Simulation summary

a β-trisilicon tetranitride(0001) slab in P63/m, No. 176 (4.4 Å film) was studied in r2SCAN meta-GGA, where its calculated lowest direct bandgap equals 1.676 eV. When bulk Si3N4 (Fd-3m) is measured, the band gap is 5.05 eV. a Zn5S3SeTe(010) slab in Imm2, No. 44 (5.9 Å film) was studied in r2SCAN meta-GGA, where its CBM depth below vacuum equals 3.5 eV. An isolated sheet of Mo2S3Se in Cm, No. 8 (2 layers) was studied in rVV10 (remark: doubtful), where its CBM depth below vacuum equals 4.8 eV. Within DFT (PBE), zinc-blende boron monophosphide in F-43m, No. 216 is found to have an orientationally averaged electronic relative permittivity εr,∞ of 9.191. As measured, it has an electronic permittivity of 7.8 (300 K). a Ga2NAs(11-20) slab in R3m, No. 160 (3.6 Å film) was studied in DFT-LDA, where its valence band maximum below the vacuum level equals 5.6 eV. Within DFT (PBEsol), a neutral zirconium-on-barium antisite defect in BaSrZrTiO6 in F-43m, No. 216 (40-atom cell) (remark: doubtful: the moment doesn't fit the electron count, so bands are partly filled on this k-mesh) is found to have a total spin magnetic moment of the cell of 1.323 μB and a maximum site-projected spin moment of 0.580 μB. Within SevenNet-0 (machine-learned potential), antimony substituting for silicon (site 2 of 3) in CSi7 in R3, No. 146 (1 in 28) is found to have a ΔE_sub of 1.0 eV. a LiGe2N3(110) slab in Cmc21, No. 36 (9.6 Å film) was studied in PET-MAD-S 1.6 (machine-learned potential), where its surface formation energy equals 1.5 J m-2. Within DFT (PBEsol), a lacunar spinel Mo4GaS8(001) slab in F-43m, No. 216 (4.8 Å film) is found to have an E_vac − EF of 4.8 eV. a HgCdS2(10-10) slab in P63mc, No. 186 (3.6 Å film) was studied in HSE06@PBE, where its valence band maximum below the vacuum level equals 6.1 eV. Within DFT (PBEsol), a body-centered cubic wolfram(111) slab (5.5 Å film) is found to have an E_vac − EF of 4.3 eV. As measured, it has a work function of 4.39 eV (bcc, single crystal, (111) face). Al substituting for In in hcp In in P63/mmc (1 in 36) was studied in r2SCAN meta-GGA, where its mean density of states in a window of roughly ±0.4 eV centred on EF equals 0.463 states/eV per atom. Within PET-MAD-S 1.6+D3(BJ) (machine-learned potential), a CdHgTe2(11-20) slab in R3m, No. 160 (7.0 Å film) is found to have a surface formation energy of 0.4 J m-2. A neutral N vacancy (next to 4 In) in In3Ga2AlN6 in P3m1 (36-atom cell) was studied in DFT (PBEsol) (remark: doubtful: the moment doesn't fit the electron count, so bands are partly filled on this k-mesh), where its total spin magnetic moment of the cell equals 0.844 μB and its maximum site-projected spin moment equals 0.075 μB. PbSbAsO6 in P312 was studied in SevenNet-l3i5 (machine-learned potential), where its polycrystalline shear modulus in the Voigt-Reuss-Hill approximation equals 44.89 GPa, its E_VRH equals 117.0 GPa, its maximum zone-centre vibrational frequency of the computational cell equals 656.0 cm-1, its PbAs2O6–PbSb2O6 mixing energy (P-31m endmembers as reference) equals 12.78 meV per atom, its Poisson's ratio (Hill) equals 0.303 and its longitudinal wave velocity of the polycrystalline aggregate equals 4.960 km s⁻¹. Within DFT (PBE), an AgCuBr2(11-20) slab in P3m1, No. 156 (8.3 Å film) is found to have a valence band maximum below the vacuum level of 5.3 eV. An isolated sheet of GeSb2Se2Te2 in R3m, No. 160 (2 layers) was studied in r2SCAN+rVV10 (remark: doubtful), where its E_vac − EF equals 5.3 eV. Within DFT (PBE), Al4HfZrC5 in R3m, No. 160 is found to have a mean density of states in a window of roughly ±0.4 eV centred on EF of 0.157 states/eV per atom. silver chromium diselenide in R3m, No. 160 was studied in DFT (PBEsol), where its net spin moment equals 0.8 μ_B/atom. Experiment gives it a saturation moment per atom of 0.7 μB (hexagonal delafossite-type, polar R3m, single crystal, in a saturating field, pulsed-field magnetization). Within DFT (PBEsol), cubic spinel AgIn5S8 in F-43m, No. 216 is found to have a mean density of states in a window of roughly ±0.4 eV centred on EF of 0.035 states/eV per atom. SrCaTiSnO6 in Pmmm, No. 47 was studied in DFT (PBE) (remark: doubtful), where its conduction-band effective mass equals 0.40 m_0. Within DFT (PBE), Hf substituting for Zr in ZrN in P63/mmc (25% Hf) is found to have a mean density of states in a window of roughly ±0.4 eV centred on EF of 0.285 states/eV per atom. Sn2SiGeO8 in Pmmm, No. 47 was studied in MACE-MPA-0 (machine-learned potential), where its polycrystalline shear modulus in the Voigt-Reuss-Hill approximation equals 105.0 GPa, its E_VRH equals 268.5 GPa, its maximum zone-centre vibrational frequency of the computational cell equals 834.5 cm-1, its Poisson's ratio (Hill) equals 0.278, its longitudinal wave velocity of the polycrystalline aggregate equals 7.565 km s⁻¹ and its polycrystalline shear wave velocity equals 4.194 km s⁻¹. Within r2SCAN meta-GGA, a neutral silicon vacancy in stishovite (silicon(IV) oxide) (24-atom cell, Si-rich) (remark: doubtful: it includes the strain energy of another functional's geometry) is found to have a formation energy of 15.0 eV.